Simulation summary

ruthenium aluminum phosphide (Ru2AlP) [P4/mmm] | DFT-PBEsol | E_f -0.62 eV per atom
Zr3Co intermetallic [Cmcm], +2.25% shear, axes [010] and [001] | MS-B86bl | near-Fermi-level density of states (DOS, window half-width ≈ 0.2 eV) 1.218 states/eV per atom
magnesium bismuth oxide (MgBi4O8) [P-1], +2% biaxial strain parallel to (001), zero out-of-plane strain | DFT-PBEsol (remark: without LO-TO splitting) | ω_max(Γ) 514 cm-1
TaPt2 intermetallic [Immm], +3.6% shear, axes [100] and [010] | DFT-HSE06 | softest optical mode frequency at q = 0 (negative if unstable) 105.0 cm-1
strontium nitride (SrN6) [Fddd], external pressure of 7.5 GPa | DFT-PBEsol (remark: without LO-TO splitting) | ω_max(Γ) 2219 cm-1
TiPdGe [P-62m] | DFT (LDA) | near-Fermi-level density of states (DOS, window half-width ≈ 0.2 eV) 0.553 states/eV per atom
Pb3Cd2S3Te2 [R3m] | HSE03+SOC | calculated lowest direct band-gap energy E_dir 0.823 eV
Ga6PAs2Sb3 [P3m1] | DFT-PBEsol | polycrystalline shear modulus in the Voigt-Reuss-Hill approximation 34.76 GPa | VRH Young's modulus 87.35 GPa | c11 109.2 GPa | c12 38.06 GPa | c13 29.93 GPa | c33 123.9 GPa
lanthanum nickel phosphide (La2Ni3P4) [P-4m2] | PET-OMat-S (machine-learned potential) (remark: without LO-TO splitting) | ω_max(Γ) 333 cm-1
In5PAs2Sb2 [R3m] | rMS-RPBEl (remark: doubtful: it includes the strain energy of another functional's geometry) | E_f -0.15 eV per atom
ordered In0.5Ga0.5N [R-3m], biaxial ε∥ = -0.8%, (10-10) plane | DFT-PBEsol | atomic volume 10.8 Å³/atom
MgMoSe4 [P2/c] | SCAN | calculated band-gap energy 0.00 eV
Ga2AlB3N2P4 [Cm], +1.5% biaxial strain parallel to (001), zero out-of-plane strain | r2SCANh | calculated lowest direct band-gap energy E_dir 0.978 eV
Ir5Rh intermetallic [P4/mmm] | DFT-PBEsol | resistivity ρ at 300 K 5.1 μΩ·cm
Al5P2AsBi2 [I-4m2] | DFT-PBEsol | atomic volume 25.0 Å³/atom
alpha-Li2O | DFT-PBEsol | lattice constant a 4.586 Å | ρ 2.058 g/cm³ | average nearest-neighbor distance 1.986 Å | distance from lithium to the closest atom in its first coordination shell 1.986 Å | longest Li–neighbour distance in the first coordination sphere 1.986 Å; vs observed: a = 4.627 Å (diffraction), density 2013 kg/m³, or 2.013 g/cm³ (298 K)
ordered Cd0.5Hg0.5S0.5Te0.5 [R3m] | DFT-r2SCAN (remark: without LO-TO splitting) | ω_max(Γ) 282 cm-1
cesium scandium aluminum telluride (Cs2ScAlTe4) [C2] | DFT (LDA) | E_f -1.00 eV per atom
potassium lithium titanium telluride (K2Li2TiTe4) [C222] | rev-vdW-DF2 | direction-averaged hole mass mh (harmonic mean) 0.583 m0
TiGeO4 [Cmmm], at the lattice parameters of HfGeO4 | PET-OMAD-S (machine-learned potential) | softest optical mode frequency at q = 0 (negative if unstable) -133.8 cm-1
NaICl2 [P63/mmc] | GAM | E_f -1.02 eV per atom
zinc tin oxide (ZnSnO2) [I4mm] | DFT-PBEsol (remark: doubtful) | low-frequency dielectric constant 11.1
barium lithium telluride (BaLi2Te2) [I4/mmm] | DFT-PBEsol | softest optical mode frequency at q = 0 (negative if unstable) 63.09 cm-1
face-centered tetragonal In, biaxial ε∥ = +1.5%, (100) plane | r2SCAN+SOC | atomic volume 26.7 Å³/atom; vs observed: unstrained In (I4/mmm): volume 26.02 Å³/atom (diffraction)